Computed values

- Ta in No. 229, uniaxially strained by -1% along [001]: LAK DOS near E<sub>F</sub> (about ±0.2 eV) 1.266 states/eV per atom, average Fermi velocity 5.825 10⁵ m/s, unscreened plasma energy averaged over polarisation directions 8.079 eV, free-carrier plasma energy in the ab plane 8.011 eV, intraband plasma energy for polarisation parallel to the c axis 8.213 eV, direction-averaged resistivity scaling figure of merit (ρ<sub>0λ</sub>) 4.836 10⁻¹⁶ Ω m² [measured: unstrained Ta (Im-3m): plasma energy = 7.2 eV (295 K, Drude fit)]
- CaLa<sub>2</sub>Ru in No. 123: PBEsol in-plane ρ<sub>0</sub> × λ (⊥ c) 16.48 10⁻¹⁶ Ω m², product of resistivity and electron mean free path along the c direction 27.61 10⁻¹⁶ Ω m², VRH Poisson's ratio 0.411, longitudinal sound velocity v<sub>l</sub> (polycrystalline) 2.762 km/s, polycrystalline shear wave velocity 1.076 km/s, Debye characteristic temperature from elastic data 116.1 K
- ordered In0.25Ga0.25Al0.5P in P-42m: PET-OMat-S+D3(BJ) (machine-learned potential) atomic volume 21.4 Å³ per atom
- Ta<sub>2</sub>V<sub>3</sub>C<sub>2</sub>N<sub>3</sub> in No. 187: r²SCAN ρ(300 K) 57.4 micro-ohm cm
- YCd2NbO6 in R3: PBEsol static dielectric constant 26.9
- rocksalt SrO in No. 225, +0.8% equibiaxial strain in (001): PBEsol atomic volume 17.1 Å³ per atom [measured: unstrained SrO (Fm-3m): volume = 17.01 Å³/atom (diffraction)]
- FeHfF<sub>6</sub> in No. 166: r²SCAN+rVV10 largest single-site spin moment (m<sub>max</sub>) 3.618 μ_B
- Tl2BaSn2Te4 in C2/m: LDA orientationally averaged effective hole mass (harmonic average) 0.198 m0